DFT results

At the r2SCAN-L level, tetragonal Ba3Lu2S6 (space group I4/mmm) shows an electron effective mass m* of 0.94 m_e.
At the PET-OMat-S (machine-learned potential) level, orthorhombic RuNiGaAl (space group Pmmm) shows a bulk elastic modulus of 178 GPa.
According to r2SCAN, orthorhombic Ca3CdO4 (space group Pmmm) (biaxially strained by -1% in the (001) plane) has an ε_s of 14.3.
At the r2SCAN level, rhombohedral MgSn2 (space group R32) (in the unit cell of MgIn2) shows a ⟨d_NN⟩ of 3.185 Å and a mean bond length between the Sn site and its 12 nearest neighbours of 3.254 Å.
At the r2SCAN level, LaInGe (space group C2/m) shows a density of 6.997 g/cm3, a ⟨d_NN⟩ of 2.930 Å, a lattice parameter a of 11.77 Å, a b-axis lattice constant of 4.391 Å, a cell parameter along the c axis of 7.469 Å and a cell angle beta (conventional cell) of 126.6 °.
According to HSE06, ferroelectric orthorhombic ZrO2 (strained +3.6% in shear between [001] and [010]) has a computed lowest direct band-gap energy E_dir of 5.621 eV. In experiments on unstrained ZrO2 (monoclinic, P21/c), the smallest direct gap is 5.3 eV (electron energy loss spectroscopy).
At the r2SCAN level, triclinic Ca2V2O7 (space group P-1) (biaxially strained by -1% in the (001) plane) shows an ε_s of 12.7.
At the r2SCAN level, LaCd5 (space group P6/mmm) shows a mean density of states in a window of roughly ±0.2 eV centred on E_F of 0.416 states/eV per atom, a free-carrier plasma energy averaged over all directions of 4.083 eV, a basal-plane Drude plasma energy ħω_p of 3.780 eV, a Drude plasma frequency for light polarized along c of 4.629 eV, a ρ × λ (directional average) of 19.53 10⁻¹⁶ Ω m² and a product of resistivity and electron mean free path in the ab plane of 21.67 10⁻¹⁶ Ω m².